crystal & space group & system & measured & method & remark & result \\
\hline
K$_2$MgTiO$_4$ & #25 & - & - & GGA-PBEsol & - & a-axis length 3.018 angstrom; b 4.455 angstrom; cell length c 7.470 angstrom; crystallographic density D$_x$ 3.545 g/cm³; average nearest-neighbor distance 2.100 angstrom \\
ordered TiSiS$_2$Te$_{0.5}$Se$_{1.5}$ & - & sheet & - & GGA-PBEsol & doubtful & electron work function 5.34 eV \\
calcite-type indium borate & - & - & volume 10.36 Å³/atom (296 K, diffraction) & GGA-PBEsol & - & average volume per atom 10.5 A^3/atom \\
lanthanum tantalate & #65 & - & - & r²SCAN & - & crystallographic density D$_x$ 7.181 g/cm³; average nearest-neighbor distance 2.053 angstrom; a-axis length 7.257 angstrom; b 7.452 angstrom; cell length c 3.283 angstrom; mean La-site bond distance (CN = 6) 2.390 angstrom \\
FeNi2 & Cmmm & - & - & LAK & - & electronic density of states near the Fermi level (within about 0.4 eV) 0.594 states/eV per atom; spin polarization ratio near the Fermi energy -59.07 %; largest local magnetic moment (spin contribution) 3.149 μB \\
indium monotelluride & #58 & - & InTe (I4/mcm): bulk modulus 28.7 GPa (high-pressure diffraction) & DFT-LDA & - & incompressibility 32 GPa \\
1T-titanium diselenide & - & -1% equibiaxial strain in (0001) & - & DFT-LDA & doubtful: the average over energy may be far from the value at the Fermi level itself, and can even change the other way & electronic density of states near the Fermi level (within about 0.2 eV) 0.341 states/eV per atom \\
SnSi$_5$C$_3$Ge$_3$ & #156 & -0.5% [0001] uniaxial strain & - & WC & - & electronic density of states near the Fermi level (within about 0.4 eV) 0.124 states/eV per atom \\
zinc-blende ZnS & #216 & - & volume 20.51 Å³/atom (diffraction) & PET-MAD-S 1.6+D3(BJ) (machine-learned potential) & - & average volume per atom 19.3 A^3/atom \\
HfSnSe$_3$Te & #8 & +3% equibiaxial strain in (100) & - & SCAN & - & theoretical energy gap 0.00 eV \\
LiCoAs & #129 & - & - & GGA-PBEsol & - & average volume per atom 13.8 A^3/atom \\
Pb2BiTaO6 & R-3 & -2% uniaxial strain along [11-20] & - & GGA-PBE & - & electron effective mass 0.64 mₑ \\
CaTiCl$_5$ & #15 & +0.75% [001] uniaxial strain & - & PET-OMat-S (machine-learned potential) & - & average volume per atom 27.5 A^3/atom \\
Ge$_2$SbScTe$_5$ & #156 & +3.6% equibiaxial strain in (0001) & - & DFT-LDA & - & average volume per atom 29.0 A^3/atom \\
WZ aluminum arsenide & - & +3.6% equibiaxial strain in (10-10) & - & r²SCAN & - & ΔE vs. the undeformed cell 28.02 meV/atom; direction-averaged in-plane stress σ$_{ip}$ (positive for tension) 5.215 GPa \\
Mg6SnZnSe8 & C2/m & - & - & HSE06@PBE & - & theoretical energy gap 0.78 eV \\
ordered Sn$_{0.25}$Si$_{0.25}$Ge$_{0.5}$ & #186 & - & - & GGA-PBEsol & - & average volume per atom 24.9 A^3/atom \\
ordered Hf$_{0.25}$Zr$_{0.25}$Ti$_{0.5}$Si & #6 & - & - & PET-OMat-S (machine-learned potential) & - & average volume per atom 16.2 A^3/atom \\
ordered Sn$_{0.25}$Si$_{0.75}$ & #160 & +0.5% [11-20] uniaxial strain & - & GGA-PBEsol & - & a-axis length 4.035 angstrom; cell length c 19.84 angstrom; crystallographic density D$_x$ 3.602 g/cm³; average nearest-neighbor distance 2.412 angstrom; minimum first-shell coordination distance d$_{min}$ of Si 2.343 angstrom; longest Si bond length in the first coordination shell 2.595 angstrom \\
BaPbTi$_2$O$_6$ & #44 & -1.5% equibiaxial strain in (001) & - & r²SCAN & - & average volume per atom 12.6 A^3/atom \\
ordered BaIn$_{0.5}$Ga$_{0.5}$O$_2$F & #139 & - & - & DFT-LDA & - & crystallographic density D$_x$ 6.929 g/cm³; average nearest-neighbor distance 2.146 angstrom; a-axis length 5.682 angstrom; cell length c 8.331 angstrom; mean In-site bond distance (CN = 6) 2.107 angstrom \\
cuprostibite (dicopper antimonide) & - & - & formation enthalpy -12.6 kJ/mol (298 K) & DFT-LDA & doubtful: it includes the strain energy of another functional's geometry & enthalpy of formation 0.03 eV per atom \\
ordered Sn$_{0.25}$Ge$_{0.25}$Si$_{0.5}$O$_2$ & #65 & -0.8% equibiaxial strain in (001) & - & MACE-MPA-0 (machine-learned potential) & - & ΔE vs. the undeformed cell 1.544 meV/atom; direction-averaged in-plane stress σ$_{ip}$ (positive for tension) -3.299 GPa \\
FeNiSn2 & P6/mmm & at 12 GPa & - & GGA-PBEsol & - & average volume per atom 15.7 A^3/atom \\
TaVC$_2$ & #123 & - & - & GGA-PBE & - & average volume per atom 10.3 A^3/atom \\
B1 calcium oxide & - & - & highest zone-centre phonon 311 cm⁻¹ & r²SCAN & without LO-TO splitting & highest Γ-point phonon frequency 283 cm^-1 \\
WMoO6 & Pm & -1% biaxial strain in the (001) plane & - & DFT-LDA & - & theoretical energy gap 1.04 eV \\
ZrPtS$_4$ & #12 & -0.8% [001] uniaxial strain & - & rVV10 & - & a-axis length 12.79 angstrom; b 3.659 angstrom; cell length c 5.981 angstrom; crystallographic density D$_x$ 5.375 g/cm³; average nearest-neighbor distance 2.487 angstrom; minimum first-shell coordination distance d$_{min}$ of Zr 2.575 angstrom \\
ordered Cs$_{0.5}$K$_{0.5}$PbI$_3$ & #123 & - & - & GGA-PBEsol & - & a-axis length 6.252 angstrom; cell length c 12.50 angstrom; crystallographic density D$_x$ 4.580 g/cm³; average nearest-neighbor distance 3.379 angstrom \\
VSnTe$_4$ & #10 & - & - & vdW-DF-cx & not the ground state & electronic density of states near the Fermi level (within about 0.2 eV) 0.798 states/eV per atom; spin polarization ratio near the Fermi energy 30.53 %; largest local magnetic moment (spin contribution) 1.090 μB \\
monoclinic Mo₂AlAgO₈ & P2, no. 3 & -1.5% (001) biaxial strain & - & GGA-PBE & - & longest Ag bond length in the first coordination shell 2.342 angstrom; strain along the (001) plane normal 1.224 % \\
niobium trialuminide & #139 & - & - & MACE-MPA-0 (machine-learned potential) & - & enthalpy of formation -0.35 eV per atom \\